r²SCAN+rVV10 predicts that cubic SRO (space group Pm$\bar{3}$m, cubic) (lattice fixed to that of SrNbO$_{3}$) has a net magnetization of 0.50 μB/atom. As measured, unstrained SrRuO3 (orthorhombic distorted perovskite (GdFeO3 type), Pnma) has a saturation moment per atom of 0.28 μB (high-field magnetization).
DFT (LDA) predicts that monoclinic SnRuSr$_{2}$O$_{6}$ (space group C2/m, monoclinic) (sheared by +3% between the [010] and [001] axes) has a net magnetization of 0.20 μB/atom.
DFT-PBEsol gives orthorhombic V$_{2}$TiHfO$_{8}$ (space group C222, orthorhombic) (lattice fixed to that of HfTiZr$_{2}$O$_{8}$) a net magnetization of 0.17 μB/atom.
DFT-PBEsol gives cubic iron monosilicide (space group Fm$\bar{3}$m, cubic) (remark: not the ground state) a net magnetization of 0.57 μB/atom. As measured, FeSi (phase not stated) has a saturation moment per atom of 0.1 μB (5 K, disordered alloy, per Fe atom, magnetisation measurements).
DFT (LDA) gives orthorhombic NiFe$_{4}$ (space group Fmmm, orthorhombic) ((001) plane strained biaxially by -1%) a net magnetization of 1.67 μB/atom. Measurements on unstrained Fe0.8Ni0.2 (alloy) find a saturation moment per atom of 2.22 μB.
DFT-PBEsol predicts that tetragonal Zn$_{2}$MnLa (space group P4/mmm, tetragonal) ((001) plane strained biaxially by -0.75%) has a net magnetization of 0.82 μB/atom.
DFT (r2SCAN) gives trigonal CuPdCo (space group P$\bar{3}$m1, trigonal) a net magnetization of 0.71 μB/atom.
DFT (LDA) predicts that hexagonal PbAlCr$_{4}$C$_{2}$ (space group P$\bar{6}$m2, hexagonal) has a net magnetization of 0.30 μB/atom.
DFT-PBE gives tetragonal Pt$_{2}$Fe (space group I4/mmm, tetragonal) (lattice fixed to that of FeNi$_{2}$) a net magnetization of 0.74 μB/atom.
r²SCAN+D3(BJ) gives triclinic H$_{12}$CuSnN$_{2}$O$_{6}$ (space group P$\bar{1}$, triclinic) ((100) plane strained biaxially by +3%) a net magnetization of 0.05 μB/atom.
LAK gives orthorhombic TiKOS (space group Pmm2, orthorhombic) a net magnetization of 0.25 μB/atom.
DFT-PBEsol gives tetragonal Al$_{3}$HgNi$_{12}$ (space group P4/mmm, tetragonal) a net magnetization of 0.21 μB/atom.
DFT-PBE predicts that CrFeO3 (space group R-3) (+2.4% uniaxial strain along [0001]) has a net magnetization of 0.40 μB/atom.
AM05 gives tetragonal barium manganese arsenide (space group I4/mmm, tetragonal) (alternating spin-up and spin-down (100) planes) a net magnetization of 0.00 μB/atom.
DFT-PBE predicts that rhombohedral SnPt$_{5}$Mn$_{3}$Sb (space group R$\bar{3}$m, rhombohedral) has a net magnetization of 1.28 μB/atom.
DFT (r2SCAN) gives trigonal V$_{5}$In$_{3}$O$_{14}$ (space group P31m, trigonal) a net magnetization of 0.00 μB/atom.